{"formula": "Sc3FeC4", "sg": "Immm", "measured": "volume 11.16 Å³/atom (293 K, diffraction)", "xc": "r2SCAN+rVV10", "atomic volume [Å3/atom]": 11.1}
{"formula": "BeZnTe2", "sg": "P3m1", "case": "(11-20) surface, d_slab = 6.2 Å", "xc": "HSE06", "calculated band-gap energy [eV]": 2.54}
{"formula": "BaCu2GaS4", "sg": "I-42m", "case": "(100) surface, 15.8 Å film", "xc": "HSE06", "remark": "doubtful: it includes the strain energy of another functional's geometry", "surface energy γ [J/m2]": 0.32}
{"formula": "CaMn2SnO6", "sg": "R3", "case": "In atom occupying a Sn lattice site (InSn), substituted fraction x = 1/4", "xc": "PBEsol", "total magnetic moment per cell [μB]": 31, "largest local spin magnetic moment μ_spin [μB]": 3.498}
{"formula": "ordered Mg0.5Cd0.25Hg0.25Se", "sg": "I-4", "xc": "PET-OMAD-S (machine-learned potential)", "formation energy [eV per atom]": -0.79}
{"formula": "MnFeCo3PtNi2", "sg": "P2/m", "xc": "PET-OMat-S (machine-learned potential)", "formation energy [eV per atom]": -0.08}
{"formula": "spinel nickel orthogermanate", "case": "P atom occupying an O lattice site (PO), substituted fraction x = 1/32", "xc": "r2SCAN", "substitution energy [eV]": 5.36}
{"formula": "Ba3YHf2O9", "sg": "P-3m1", "case": "neutral missing Ba atom (VBa) (site 1 of 2), supercell size: 30 atoms, reference: pure elements", "xc": "r2SCAN", "ΔE_f [eV]": 10.01}
{"formula": "NaTlO2", "sg": "I41/amd", "xc": "MACE-MPA-0 (machine-learned potential)", "formation energy [eV per atom]": -1.18}
{"formula": "LuCuC", "sg": "P42/mmc", "xc": "r2SCAN", "lattice parameter a [Å]": 3.703, "lattice parameter c [Å]": 6.461, "density [g/cc]": 9.390, "average nearest-neighbor distance [Å]": 2.053, "average distance d_avg from Lu to the 4 nearest atoms [Å]": 2.457}
{"formula": "Y6SbP2Se3", "sg": "P-1", "case": "Br substituting for P, 1 in 6", "xc": "mBEEF", "remark": "doubtful: it includes the strain energy of another functional's geometry", "substitution energy [eV]": 1.79}
{"formula": "ScGa3Al2N6", "sg": "R3", "case": "neutral missing Al atom (VAl) (site 1 of 2), cell size N_atoms = 48", "xc": "r2SCAN+rVV10", "total magnetic moment per cell [μB]": 3, "largest local spin magnetic moment μ_spin [μB]": 0.538}